According to CHGNet 0.3.0 (machine-learned potential), C14 HfFe2 (P63/mmc) (at 15 GPa) has a volume of 12.9 Å³/atom.

According to PBEsol, hafnium zirconium chromium nitride (HfZrCrN3) (P3m1) (+1.5% uniaxial strain along [1-100]) has a ⟨ε⊥⟩ of -0.411 %.

At the AM05 level, Co4FePt3 intermetallic (I4/mmm) (remark: doubtful) shows a spin polarization ratio near the Fermi energy of -70.69 %.

According to PBE, LaOI (P4/nmm) has a calculated energy gap of 3.20 eV. Experimentally, it has an optical gap of 4.82 eV (powder, diffuse reflectance edge).

At the LDA level, barium lead zirconium oxide (BaPbZr2O6) (Cm) shows a lowest ω_opt(Γ) (< 0 if imaginary) of -40.74 cm^-1.

According to PBE, Li2CaMgP2O8 (P-3) has a VRH shear modulus G of 46.44 GPa, a Young's modulus E in the Hill approximation of 119.3 GPa, a c11 of 159.4 GPa, a c12 of 72.49 GPa and a c13 of 53.85 GPa.

At the PBE level, yttrium niobium oxide (YNbO4) (P21) (+1.5% uniaxial strain along [001]) shows a calculated direct gap Eg,dir of 2.990 eV. In the lab, unstrained YNbO4 (monoclinic fergusonite, C2/c) shows a band gap of 4.56 eV (powder, 300 K, diffuse reflectance).

At the PBE level, CoWP (Pnma) (+3% shear strain between [100] and [010]) shows a mean nearest-neighbour (NN) spacing of 2.252 Å, a distance from tungsten to the closest atom in its first coordination shell of 2.384 Å and a maximum distance from W to its first-shell neighbors of 3.093 Å.

At the PBEsol level, indium iodide (InI) (Cmcm) (at 3 GPa) shows a calculated direct gap Eg,dir of 0.821 eV.

At the revTPSS level, potassium scandium tin oxide (KScSn2O6) (Amm2) shows an electron band mass of 0.22 m_e.

According to PBE, HgZn3Se2Te2 (P3m1) has an a-axis length of 4.282 Å, a length of lattice vector c of 14.22 Å, a density of 5.959 g cm⁻³, a mean nearest-neighbour (NN) spacing of 2.594 Å, a distance from tellurium to the closest atom in its first coordination shell of 2.646 Å and a maximum distance from Te to its first-shell neighbors of 2.803 Å.

According to PBEsol+D3(BJ), InGa2Bi3 (I-4m2) (+3% biaxial strain in the (001) plane) has an average DOS within approximately ±0.2 eV of the Fermi level of 0.148 states/eV per atom.

According to LDA, CsCu2Br3 (Cmcm) (at 1 GPa) has a calculated energy gap of 1.52 eV. When CsCu2Br3 (Cmcm) at ambient pressure is measured, the optical gap is 3.89 eV (powder, photoluminescence excitation peak at room temperature).

According to PBE+D3(BJ), Sn3ReS4Se4 (P3m1) (at 4 GPa) has a volume of 20.4 Å³/atom.

According to PBEsol, magnesium zinc oxide (Mg3ZnO4) (C2/m) (+6.75% shear strain between [100] and [010]) has an electron band mass of 0.31 m_e.

According to PET-OMat-S (machine-learned potential), TaW4 intermetallic (C2/m) has a VRH shear modulus G of 113.5 GPa, a Young's modulus E in the Hill approximation of 299.2 GPa, a Poisson's ratio νH in the Hill approximation of 0.318, an isotropic aggregate VP of 4.800 km s⁻¹, an aggregate shear-wave velocity VS of 2.481 km s⁻¹ and a Debye temperature from elastic constants of 324.8 K. In the lab, Ta0.20W0.80 (alloy, A2 (bcc), Im-3m) shows a Debye temperature of 354 K (calorimetric, low-temperature limit). In the lab, Ta0.2W0.8 (alloy, Im-3m) shows a Young's modulus of 321 GPa (polycrystal, powder metallurgy, read from smoothed curve).

At the PBEsol level, Fe2SrP4O14 (P-1) (spins ferromagnetic) shows a volume of 12.3 Å³/atom. When Fe2SrP4O14 (P-1) is measured, the volume is 12.15 Å³/atom (298 K, diffraction).

At the PET-OMat-S (machine-learned potential) level, NiBaSTe (Pmm2) (at 1 GPa) shows a volume of 25.7 Å³/atom.

At the SevenNet-l3i5 (machine-learned potential) level, Co (Fm-3m) shows a VRH shear modulus G of 63.02 GPa, a Young's modulus E in the Hill approximation of 156.1 GPa, a c11 of 131.9 GPa, a c12 of 83.31 GPa, a c44 of 116.8 GPa and a Poisson's ratio νH in the Hill approximation of 0.238. As measured, it has a Young's modulus of 199.7 GPa (β (fcc), 298 K), a C11 of 225 GPa (298 K), a C12 of 160 GPa (298 K), a C44 of 92 GPa (298 K) and a Poisson's ratio of 0.337 (β (fcc), 298 K). As measured, Co (ε, hcp, P63/mmc) has a shear modulus of 77.3 GPa.

At the PBEsol level, CoMoSi4 (Cmmm) (remark: without LO-TO splitting) shows a top zone-centre optical mode of 423 cm^-1.

According to HSE06@PBE, CuAu-ordered AlGaN2 (+1.5% uniaxial strain along [001]) has a calculated direct gap Eg,dir of 3.877 eV.

At the HSE06@PBE level, MgBe2As2 (P-3m1) shows a calculated energy gap of 0.92 eV.

According to PBE, w-BN (P63mc) (-2.25% biaxial strain in the (0001) plane, other dimensions held) has a lowest ω_opt(Γ) (< 0 if imaginary) of 476.1 cm^-1.

According to r2SCAN, TaNbCo4 intermetallic (R-3m) (spins alternating (11-20) planes) has a total magnetic moment per atom of 0.01 μ_B/atom.

At the PBE level, B27 FeB (-1% biaxial strain in the (001) plane) shows a volume of 7.9 Å³/atom. As measured, unstrained FeB (Pnma) has a volume of 8.23 Å³/atom (300 K, diffraction).

At the PBE+U level, Tb2Gd3Pt3 intermetallic (P63/mcm) shows a volume of 24.9 Å³/atom.

At the PBE level, GaBi intermetallic (P4/mmm) shows an average DOS within approximately ±0.2 eV of the Fermi level of 0.486 states/eV per atom, an average Fermi velocity of 9.959 10⁵ m/s, a VRH shear modulus G of 8.23 GPa, a Young's modulus E in the Hill approximation of 23.17 GPa, a c11 of 72.69 GPa and a c12 of 25.31 GPa.

At the r²SCAN+D3(BJ) level, SiSSe (P3m1) shows a volume of 19.7 Å³/atom.

According to PBE, MnFeCo6 intermetallic (P4/mmm) (on the lattice of MnFePt6) has a total magnetic moment per atom of 2.18 μ_B/atom.

At the PBE level, ScBAl2N4 (P3m1) (remark: doubtful: it includes the strain energy of another functional's geometry) shows a ΔHf of -0.99 eV per atom.

At the PBEsol level, MnAs2O4 (P42/mbc) (remark: not the ground state) shows a ΔHf of -1.27 eV per atom.

According to PBEsol, kesterite ZnAg2SiSe4 has a hole conductivity effective mass (directional harmonic mean) of 0.278 m_e, a VRH shear modulus G of 17.46 GPa, a Young's modulus E in the Hill approximation of 47.87 GPa, a c11 of 81.13 GPa and a c12 of 55.16 GPa.